Simulation summary

| compound | symmetry | system | theory | remark | highest-frequency Γ mode without LO–TO splitting [cm-1] | observed |
|---|---|---|---|---|---|---|
| Co2Zn2Ge | P-3m1 | - | HSE06 hybrid DFT | without LO-TO splitting | 289 | - |
| AlBAs2 | P-4m2 | -1.5% biaxial strain in the (001) plane | DFT (PBEsol) | without LO-TO splitting | 635 | - |
| Sb2SnSe5 | P1 | (001)-plane biaxial strain: -1.6% | r2SCAN+D3(BJ) | without LO-TO splitting | 250 | - |
| Ba2ZnPb | Fm-3m | - | HSE12+SOC | without LO-TO splitting | 84 | - |
| GeSbSe3 | R-3 | - | rVV10 | without LO-TO splitting | 294 | - |
| SrRuZn | P-6m2 | - | HSEsol | doubtful: it relaxed to a cell whose proportions differ from the given one's by over 8%; without LO-TO splitting | 225 | - |
| ZrSi2C3 | Imm2 | +3% uniaxial strain parallel to [010] | r2SCAN meta-GGA | without LO-TO splitting | 797 | - |
| B19 TiPt | Pmma | [100], [010] shear strain component = +3.38% | BEEF-vdW | without LO-TO splitting | 244 | - |
| antifluorite Li2Te | Fm-3m | (001)-plane biaxial strain: -1% | SevenNet-0 (machine-learned potential) | without LO-TO splitting | 245 | - |
| CaPbHf2O6 | Imm2 | - | DFT (PBEsol) | without LO-TO splitting | 789 | - |
| 3R-LaCuO2 | - | +2% uniaxial strain parallel to [11-20] | MACE-MPA-0 (machine-learned potential) | without LO-TO splitting | 620 | unstrained LaCuO2 (3-layer polytype, R-3m): highest zone-centre phonon 652 cm⁻¹ (powder, Raman) |
| Si6CSn2Ge3 | C2 | (001)-plane biaxial strain: -0.8% | r2SCAN meta-GGA | without LO-TO splitting | 664 | - |
| Sr2RuGa | R3m | (0001) plane strained biaxially by +1.5%, remaining dimensions unchanged | PET-MAD-S 1.6 (machine-learned potential) | without LO-TO splitting | 214 | - |
| BaAu2Si | Pmmn | - | DFT (PBEsol) | without LO-TO splitting | 274 | - |
| AuAlS2 | P2/c | - | HSE06 hybrid DFT | without LO-TO splitting | 445 | - |
| InB3As2Sb2 | P-4m2 | - | r2SCAN meta-GGA | without LO-TO splitting | 613 | - |
| BaRhO6I | P312 | - | DFT (PBEsol) | without LO-TO splitting | 648 | - |
| Cs2POF5 | I4mm | - | DFT (PBEsol) | without LO-TO splitting | 1030 | - |
| KAlTe2 | C2 | - | DFT (PBEsol) | without LO-TO splitting | 365 | - |
| LaFBr2 | P63/mmc | -0.75% uniaxial strain parallel to [11-20] | rVV10 | without LO-TO splitting | 308 | - |
| Ca2IrRhN2 | Pmmm | fixed Sr2IrRhN2 cell | HSE06 hybrid DFT | without LO-TO splitting | 845 | - |
| VWS4 | Amm2 | fixed NbWS4 cell | rVV10 | without LO-TO splitting | 394 | - |
| BaSr5Si2O10 | Fmm2 | (001) plane strained biaxially by -3.6%, remaining dimensions unchanged | DFT (PBEsol) | without LO-TO splitting | 956 | - |
| B19 TiAu | - | (001) plane strained biaxially by +1.5%, remaining dimensions unchanged | EAM (force field) | without LO-TO splitting | 196 | - |
| LaPdAg2 | R3m | - | r2SCAN meta-GGA | without LO-TO splitting | 168 | - |
| Al5N2P3 | R3m | - | HSE06 hybrid DFT | without LO-TO splitting | 760 | - |
| WSTe | P-3m1 | - | r2SCAN+rVV10 | without LO-TO splitting | 364 | - |
| Cd2SnO4 | Pbam | [001], [010] shear strain component = +1.2% | CHGNet 0.3.0+D3(BJ) (machine-learned potential) | without LO-TO splitting | 541 | - |
| K2AcScSe4 | P2/m | fixed K2AcYSe4 cell | r2SCAN meta-GGA | without LO-TO splitting | 207 | - |
| δ′-NbN | P63/mmc | +0.75% uniaxial strain along [1-100] | CHGNet 0.3.0 (machine-learned potential) | without LO-TO splitting | 421 | - |
| Y3Zr | Pm-3m | - | MACE-MPA-0 (machine-learned potential) | without LO-TO splitting | 132 | - |
| MnPt5 | Cmmm | (010)-plane biaxial strain: -2% | DFT (PBEsol) | without LO-TO splitting | 224 | - |